Simulation summary

crystal & space group & functional & volume [Å³/atom] & lab value \\
\hline
Cs3PrEr2Te6 & C2/m & r2SCAN+rVV10 & 39.3 & - \\
RhNb & P4/mmm, #123 & r²SCAN & 15.6 & volume = 15.38 Å³/atom (diffraction) \\
C$_{12}$H$_{8}$Cl$_{2}$N$_{2}$O$_{5}$ & P$\bar{1}$, #2 & r2SCAN+rVV10 & 10.5 & - \\
La2VIr4Si3 & P-4m2 & r²SCAN & 17.8 & - \\
ZnPd$_{3}$Ca$_{2}$Ge$_{4}$ & P$\bar{4}$m2, #115 & r²SCAN & 18.8 & - \\
Cs$_{3}$BSe$_{3}$O$_{12}$ & P2$_{1}$/c, #14 & r²SCAN & 18.9 & - \\
Hf$_{2}$Ce$_{5}$O$_{12}$ & C2/m, #12 & r2SCAN+U & 15.2 & - \\
AuCs$_{5}$PoO$_{2}$ & P4/mmm, #123 & r2SCAN+rVV10 & 38.4 & - \\
Cu$_{2}$GeSe$_{2}$S & Imm2, #44 & r²SCAN & 20.4 & - \\
Sn$_{3}$La & P6$_{3}$/mmc, #194 & r²SCAN & 28.1 & Sn3La (Pm-3m): volume = 27.17 Å³/atom (diffraction) \\
ZnBe$_{2}$H$_{6}$ & Ibam, #72 & r²SCAN & 8.9 & - \\
KTl2YF6 & P21/c & r²SCAN & 19.6 & - \\
La3Mg5Ag2 & P4/mbm & r²SCAN & 26.7 & - \\
ScGa2Br5 & C2/c & r2SCAN+rVV10 & 28.8 & - \\
Al$_{2}$FeMo & P4/mmm, #123 & r²SCAN & 13.9 & - \\
AgMg$_{2}$Ge & P4/mmm, #123 & r²SCAN & 18.5 & - \\